Simulation summary

| compound | space group | case | observed | method | remark | result |
|---|---|---|---|---|---|---|
| Cu3Rh | No. 139 | - | - | PBEsol | - | volume 12.1 Å³ per atom |
| Ta3ScB4 | No. 25 | - | - | MACE-MPA-0 (machine-learned potential) | without LO-TO splitting | highest Γ-point phonon frequency 565 cm-1 |
| GaCr4Te4Se4 | No. 216 | - | - | SevenNet-0 (machine-learned potential) | - | polycrystalline shear modulus in the Voigt-Reuss-Hill approximation 12.91 GPa; VRH Young's modulus 34.74 GPa; elastic tensor component C11 48.08 GPa; elastic tensor component C12 32.20 GPa; elastic tensor component C44 17.87 GPa; isotropic Poisson ratio (VRH) 0.346 |
| C14H24N2NiO15P4 | No. 15 | -2% biaxial strain in the (001) plane | - | rVV10 | - | maximum spin magnetic moment on a single atom 1.593 Bohr magnetons |
| NiFe | No. 51 | - | - | LDA | - | computed band gap 0.00 eV |
| W5Nb2Ta | No. 65 | - | - | PBEsol | - | electronic density of states near the Fermi level (within about 0.4 eV) 0.513 states/eV per atom; relative energy E_rel (reference: I4/mmm ordering) -5.712 meV/atom |
| Si7GeSn6 | No. 44 | - | - | vdW-DF | doubtful: it includes the strain energy of another functional's geometry | ΔH_f 0.20 eV per atom |
| CdUCa2O6 | No. 225 | - | - | HSE06 | - | ρ 5.807 g/cm^3; mean nearest-neighbor separation 2.241 Å; cell parameter a 8.445 Å; average distance from the Ca site to its 12 nearest neighbors 2.987 Å |
| NiRu9 | No. 187 | -2.4% biaxial strain in the (0001) plane | - | r2SCAN | - | volume 12.9 Å³ per atom |
| CrTlIO6 | No. 5 | spins 120° spiral | - | PBEsol | - | maximum spin magnetic moment on a single atom 1.742 Bohr magnetons; relative energy (ferromagnetic start = 0) -36.87 meV per Cr atom |
| marcasite FeS2 | - | -1.2% uniaxial strain along [010] | unstrained FeS2 (Pnnm): volume 13.61 Å³/atom (diffraction) | PET-OMAD-S+D3(BJ) (machine-learned potential) | - | volume 12.5 Å³ per atom |
| PtHf2Zr2Se10 | No. 156 | +1.5% uniaxial strain along [11-20], other dimensions held | - | rev-vdW-DF2 | - | E_strain 1.913 meV/atom; applied uniaxial stress (σ > 0 for tension) 1.736 GPa |
| AlGa6P6As | No. 160 | at 1 GPa | - | PBEsol | - | volume 20.3 Å³ per atom |
| Fe3WTi2 | No. 123 | - | - | r2SCAN | doubtful | volume 13.5 Å³ per atom |
| TaS2 | No. 136 | - | TaS2 (P63/mmc): formation enthalpy -354 kJ/mol (powder, Kubaschewski's thermochemical tables) | r2SCAN+D3(BJ) | - | ΔH_f -1.13 eV per atom |
| Zr2HfS2Se4 | P3m1 | -0.75% biaxial strain in the (0001) plane | - | r2SCAN+rVV10 | - | volume 24.3 Å³ per atom |